Calculated properties

CrMnO4 (Cmmm, No. 65) was studied in SevenNet-0 (machine-learned potential), where its shear modulus (Hill average) equals 52.72 GPa and its Young's modulus (Hill average) equals 143.2 GPa. Within PET-OMAD-S (machine-learned potential), TaNbC2 (C2/c, No. 15) is found to have a shear modulus (Hill average) of 145.0 GPa, a Young's modulus (Hill average) of 373.1 GPa, a highest zone-centre vibration of the computed cell of 686.8 cm⁻¹, an energy relative to the C2/m order of 0.092 meV/atom, a Poisson's ratio (Hill average) of 0.286 and a longitudinal speed of sound in a polycrystal of 6.563 km/s. wurtzite AlN was studied in PET-OMAD-S (machine-learned potential), where its shear modulus (Hill average) equals 117.0 GPa, its Young's modulus (Hill average) equals 292.1 GPa, its elastic constant C11 equals 370.1 GPa, its elastic constant C12 equals 130.8 GPa, its elastic constant C13 equals 93.82 GPa and its elastic constant C33 equals 362.0 GPa. In experiments on it, the shear modulus is 131 GPa, the Young's modulus is 330 GPa (commercial ceramic), the C11 is 411 GPa (wurtzite, single crystal, Brillouin scattering), the C12 is 149 GPa (wurtzite, 298 K), the C13 is 98.9 GPa (single crystal, 300 K) and the C33 is 390 GPa (wurtzite, 300 K). Within PET-OMat-S (machine-learned potential), RhNi4 (R-3m, No. 166) is found to have a shear modulus (Hill average) of 101.7 GPa, a Young's modulus (Hill average) of 262.6 GPa, an elastic constant C11 of 367.9 GPa, an elastic constant C12 of 146.9 GPa, an elastic constant C13 of 117.2 GPa and an elastic constant C33 of 384.4 GPa. WTi3N4 (P-3m1, No. 164) was studied in PET-OMAD-S (machine-learned potential), where its shear modulus (Hill average) equals 173.0 GPa, its Young's modulus (Hill average) equals 431.3 GPa, its elastic constant C11 equals 490.1 GPa, its elastic constant C12 equals 139.9 GPa, its elastic constant C13 equals 168.3 GPa and its elastic constant C33 equals 648.1 GPa. Within PET-MAD-S 1.6 (machine-learned potential), HfScW2Mo2 (Imm2, No. 44) is found to have a shear modulus (Hill average) of 81.54 GPa and a Young's modulus (Hill average) of 209.9 GPa. Within PET-OMat-S (machine-learned potential), Ni5CuSn6 (P-3m1) is found to have a shear modulus (Hill average) of 38.12 GPa, a Young's modulus (Hill average) of 102.1 GPa, an elastic constant C11 of 141.8 GPa, an elastic constant C12 of 98.17 GPa, an elastic constant C13 of 76.78 GPa and an elastic constant C33 of 168.3 GPa. Within GFN1-xTB (tight binding), Al3P2As (Imm2, No. 44) is found to have a shear modulus (Hill average) of 35.42 GPa and a Young's modulus (Hill average) of 90.81 GPa. MgAu2SiS4 (Pmn2_1, No. 31) was studied in DFT (PBE), where its shear modulus (Hill average) equals 7.46 GPa, its Young's modulus (Hill average) equals 18.62 GPa, its Poisson's ratio (Hill average) equals 0.248, its longitudinal speed of sound in a polycrystal equals 2.090 km/s and its transverse speed of sound in a polycrystal equals 1.209 km/s. Within DFT (PBEsol), Cd2Nb2O7 (Fd-3m, No. 227) is found to have a shear modulus (Hill average) of 80.48 GPa, a Young's modulus (Hill average) of 206.6 GPa, an elastic constant C11 of 259.1 GPa, an elastic constant C12 of 108.8 GPa and an elastic constant C44 of 84.23 GPa. Within Stillinger-Weber (force field), ZnHgSSe (R3m) is found to have a shear modulus (Hill average) of 28.27 GPa, a Young's modulus (Hill average) of 74.82 GPa, an elastic constant C11 of 110.9 GPa, an elastic constant C12 of 51.21 GPa, an elastic constant C13 of 48.58 GPa and an elastic constant C33 of 117.2 GPa. Pb6C5Ge (P31m, No. 157) was studied in MACE-MPA-0 (machine-learned potential), where its shear modulus (Hill average) equals 33.09 GPa, its Young's modulus (Hill average) equals 85.63 GPa, its elastic constant C11 equals 111.1 GPa, its elastic constant C12 equals 50.89 GPa, its elastic constant C13 equals 39.24 GPa and its elastic constant C33 equals 143.5 GPa. Cd2Co3O5 (I-4m2, No. 119) was studied in PET-OMat-S (machine-learned potential), where its shear modulus (Hill average) equals 27.18 GPa, its Young's modulus (Hill average) equals 75.46 GPa, its elastic constant C11 equals 168.5 GPa, its elastic constant C12 equals 76.95 GPa, its elastic constant C13 equals 99.50 GPa and its elastic constant C33 equals 125.3 GPa. Within MACE-MPA-0 (machine-learned potential), Ba2MnCrO6 (P4/mmm) is found to have a shear modulus (Hill average) of 68.87 GPa, a Young's modulus (Hill average) of 170.5 GPa, an elastic constant C11 of 208.9 GPa, an elastic constant C12 of 83.13 GPa, an elastic constant C13 of 73.62 GPa and an elastic constant C33 of 128.8 GPa. Rb2ZnPtCl6 (P-3m1, No. 164) was studied in SevenNet-l3i5 (machine-learned potential), where its shear modulus (Hill average) equals 4.56 GPa, its Young's modulus (Hill average) equals 12.52 GPa, its elastic constant C11 equals 26.31 GPa, its elastic constant C12 equals 11.65 GPa, its elastic constant C13 equals 8.09 GPa and its elastic constant C33 equals 42.77 GPa. MgZnSn2O6 (R3, No. 146) was studied in SevenNet-0 (machine-learned potential), where its shear modulus (Hill average) equals 51.06 GPa, its Young's modulus (Hill average) equals 136.9 GPa, its elastic constant C11 equals 254.8 GPa, its elastic constant C12 equals 124.8 GPa, its elastic constant C13 equals 89.00 GPa and its elastic constant C33 equals 194.2 GPa. Within PET-MAD-S 1.6 (machine-learned potential), rock-salt TlBr (Fm-3m, No. 225) is found to have a shear modulus (Hill average) of 5.10 GPa, a Young's modulus (Hill average) of 14.03 GPa, an elastic constant C11 of 42.36 GPa, an elastic constant C12 of 6.97 GPa and an elastic constant C44 of 1.43 GPa. In experiments on TlBr (Pm-3m), the shear modulus is 8.7 GPa and the Young's modulus is 23 GPa. Within SevenNet-0 (machine-learned potential), Na3TaNb2O9 (Cm) (remark: doubtful) is found to have a shear modulus (Hill average) of 61.96 GPa, a Young's modulus (Hill average) of 160.7 GPa, a Poisson's ratio (Hill average) of 0.297, a longitudinal speed of sound in a polycrystal of 6.585 km/s, a transverse speed of sound in a polycrystal of 3.538 km/s and an elastic Debye temperature of 500.6 K. CdTe (P6_422, No. 181) was studied in SevenNet-0 (machine-learned potential), where its shear modulus (Hill average) equals 10.17 GPa, its Young's modulus (Hill average) equals 27.84 GPa, its Poisson's ratio (Hill average) equals 0.369, its longitudinal speed of sound in a polycrystal equals 2.825 km/s, its transverse speed of sound in a polycrystal equals 1.287 km/s and its elastic Debye temperature equals 135.4 K. Measurements on CdTe (F-43m) find a shear modulus of 14.2 GPa, a Poisson's ratio of 0.4 and a Debye temperature of 162.7 K (single crystal, from elastic constants). Measurements on CdTe (zincblende, F-43m) find a Young's modulus of 37 GPa, a longitudinal speed of sound of 3.4 km/s (300 K) and a transverse speed of sound of 1.7 km/s (300 K). Within DFT (PBEsol), GaN (P63/mmc) is found to have a shear modulus (Hill average) of 53.18 GPa, a Young's modulus (Hill average) of 147.6 GPa, an energy relative to the wurtzite structure of 574.2 meV/atom and a Poisson's ratio (Hill average) of 0.388. In experiments on GaN (P63mc), the shear modulus is 118 GPa, the Young's modulus is 320 GPa and the Poisson's ratio is 0.255 (isotropic average of measured elastic constants). BiPTe2 (P3m1) was studied in MACE-MPA-0+D3(BJ) (machine-learned potential), where its shear modulus (Hill average) equals 14.26 GPa, its Young's modulus (Hill average) equals 38.58 GPa, its elastic constant C11 equals 67.89 GPa, its elastic constant C12 equals 30.86 GPa, its elastic constant C13 equals 36.00 GPa and its elastic constant C33 equals 53.05 GPa. zinc-blende SiGe was studied in DFT (PBE), where its shear modulus (Hill average) equals 56.22 GPa, its Young's modulus (Hill average) equals 134.6 GPa, its energy relative to the P-6m2 structure equals -11.24 meV/atom, its Poisson's ratio (Hill average) equals 0.197 and its Vickers hardness (empirical estimate) equals 8.490 GPa. SiC7 (P-43m, No. 215) was studied in GFN1-xTB (tight binding), where its shear modulus (Hill average) equals 282.6 GPa, its Young's modulus (Hill average) equals 683.9 GPa, its elastic constant C11 equals 677.3 GPa, its elastic constant C12 equals 251.3 GPa and its elastic constant C44 equals 341.4 GPa. InTe (P63/mmc) was studied in PBE+D3(BJ), where its shear modulus (Hill average) equals 13.20 GPa, its Young's modulus (Hill average) equals 33.41 GPa, its elastic constant C11 equals 51.68 GPa, its elastic constant C12 equals 17.01 GPa and its elastic constant C13 equals 11.26 GPa. Within PET-OMat-S+D3(BJ) (machine-learned potential), Al6Se5S (Cm, No. 8) is found to have a shear modulus (Hill average) of 16.80 GPa, a Young's modulus (Hill average) of 41.85 GPa and a Poisson's ratio (Hill average) of 0.245. Within Stillinger-Weber (force field), Hg5S4Te (I-4m2, No. 119) is found to have a shear modulus (Hill average) of 20.14 GPa, a Young's modulus (Hill average) of 54.47 GPa, an elastic constant C11 of 86.79 GPa, an elastic constant C12 of 43.37 GPa, an elastic constant C13 of 52.56 GPa and an elastic constant C33 of 83.12 GPa. BaSeO3 (P2_1/m, No. 11) (cell parameters taken from SrSeO3) was studied in PET-MAD-S 1.6 (machine-learned potential), where its shear modulus (Hill average) equals 37.27 GPa, its Young's modulus (Hill average) equals 98.84 GPa, its Poisson's ratio (Hill average) equals 0.326, its longitudinal speed of sound in a polycrystal equals 5.019 km/s, its transverse speed of sound in a polycrystal equals 2.550 km/s and its elastic Debye temperature equals 342.6 K. Li2AgAl (Fm-3m, No. 225) was studied in PET-OMat-S (machine-learned potential), where its shear modulus (Hill average) equals 15.53 GPa, its Young's modulus (Hill average) equals 41.48 GPa, its elastic constant C11 equals 43.71 GPa, its elastic constant C12 equals 41.16 GPa, its elastic constant C44 equals 45.83 GPa and its Poisson's ratio (Hill average) equals 0.335. Cd2HgSe3 (Imm2, No. 44) was studied in DFT (PBE) (remark: doubtful), where its shear modulus (Hill average) equals 12.67 GPa, its Young's modulus (Hill average) equals 34.69 GPa, its Poisson's ratio (Hill average) equals 0.369, its longitudinal speed of sound in a polycrystal equals 3.167 km/s, its transverse speed of sound in a polycrystal equals 1.444 km/s and its elastic Debye temperature equals 155.7 K. Y4Al4Ge3Si (Amm2, No. 38) was studied in PET-MAD-S 1.6 (machine-learned potential), where its shear modulus (Hill average) equals 56.61 GPa and its Young's modulus (Hill average) equals 137.9 GPa. InB3Sb4 (P-43m) was studied in r2SCAN+D4 (remark: doubtful), where its shear modulus (Hill average) equals 47.35 GPa, its Young's modulus (Hill average) equals 118.9 GPa, its elastic constant C11 equals 131.7 GPa, its elastic constant C12 equals 55.73 GPa, its elastic constant C44 equals 54.86 GPa and its Poisson's ratio (Hill average) equals 0.256. Within rVV10, 2H-WS2 (P6_3/mmc, No. 194) is found to have a shear modulus (Hill average) of 39.31 GPa, a Young's modulus (Hill average) of 97.05 GPa, an elastic constant C11 of 226.4 GPa, an elastic constant C12 of 53.07 GPa and an elastic constant C13 of 13.32 GPa. Measurements on WS2 (P63/mmc) find a Young's modulus of 302.4 GPa (monolayer).